Calculated properties

* TaNb5O15 [No. 1]: r2SCAN cell volume per atom 12.8 Å³/atom
* Pt2Si [I4/mmm]: PET-OMat-S (machine-learned potential) cell volume per atom 15.7 Å³/atom; vs lab value: volume 15.49 Å³/atom (diffraction)
* Y2GaN3 [R3]: PET-OMat-S+D3(BJ) (machine-learned potential) cell volume per atom 15.4 Å³/atom
* Li2TaNbO6 [No. 146]: PET-OMat-S (machine-learned potential) cell volume per atom 10.9 Å³/atom
* TaW2Ru9 [No. 164]: PET-OMat-S (machine-learned potential) cell volume per atom 14.5 Å³/atom
* cubic barium metatitanate [No. 221]: PBE cell volume per atom 13.0 Å³/atom; vs lab value: volume 13.61 Å³/atom (diffraction)
* MgCdSnGeO6 [R3]: PBEsol cell volume per atom 11.4 Å³/atom
* Ti2NbCN2 [No. 44]: PBEsol cell volume per atom 9.9 Å³/atom
* Ta4N4Se3S [No. 107]: PBEsol cell volume per atom 13.4 Å³/atom
* Ge7C [No. 215]: PET-OMat-S (machine-learned potential) cell volume per atom 20.5 Å³/atom
* beta-tin elemental silicon: CHGNet 0.3.0 (machine-learned potential) cell volume per atom 15.3 Å³/atom; vs lab value: Si (Fd-3m): volume 20.02 Å³/atom (300 K, diffraction)
* Pd2Se2TeS [No. 4]: PBEsol cell volume per atom 22.9 Å³/atom
* Sn3S2Se4 [C2/m]: r²SCAN+D3(BJ) cell volume per atom 25.3 Å³/atom
* zinc-blende boron monoarsenide: PBE cell volume per atom 14.0 Å³/atom; vs lab value: volume 13.63 Å³/atom (diffraction)
* LiInTaNbN4 [No. 22]: SevenNet-0 (machine-learned potential) cell volume per atom 11.0 Å³/atom
* SiC3 [C2]: PBE cell volume per atom 7.7 Å³/atom
* SnGe2S4O2 [No. 1]: PBEsol cell volume per atom 21.4 Å³/atom
* Ag2Cd [No. 71]: PET-OMat-S (machine-learned potential) cell volume per atom 18.9 Å³/atom
* MgCdHgTe3 [No. 21]: PBE+D3 cell volume per atom 34.0 Å³/atom
* Li2VCoP2 [P-4m2]: PBE cell volume per atom 14.1 Å³/atom
* InAlSb2 [P-4m2]: PBE cell volume per atom 32.8 Å³/atom
* BiSb2AsSeTe5 [No. 8]: PET-MAD-S 1.6+D3(BJ) (machine-learned potential) cell volume per atom 31.3 Å³/atom
* Si3Ge [No. 156]: rev-vdW-DF2 cell volume per atom 21.1 Å³/atom
* TiVTe4 [P2/m]: PBE+D3(BJ) cell volume per atom 24.4 Å³/atom
* Si7C [No. 215]: LDA cell volume per atom 16.7 Å³/atom
* rock-salt scandium(III) nitride: PET-MAD-S 1.6 (machine-learned potential) cell volume per atom 11.2 Å³/atom; vs lab value: volume 11.46 Å³/atom (diffraction)
* copper monoxide (CuO) [No. 131]: PBE cell volume per atom 11.3 Å³/atom; vs lab value: CuO (C2/c): volume 10.13 Å³/atom (diffraction)
* In4Ga2NSb5 [P3m1]: r2SCAN cell volume per atom 29.7 Å³/atom
* Mg3Zn3Te5Se [P31m]: AM05 cell volume per atom 29.7 Å³/atom
* Cd2SSe [R3m]: MACE-MPA-0 (machine-learned potential) cell volume per atom 28.2 Å³/atom
* Hg3Zn3TeS2Se3 [No. 157]: PBEsol cell volume per atom 25.7 Å³/atom
* As2SSeBr2 [P21/m]: PBE+D3(BJ) cell volume per atom 24.5 Å³/atom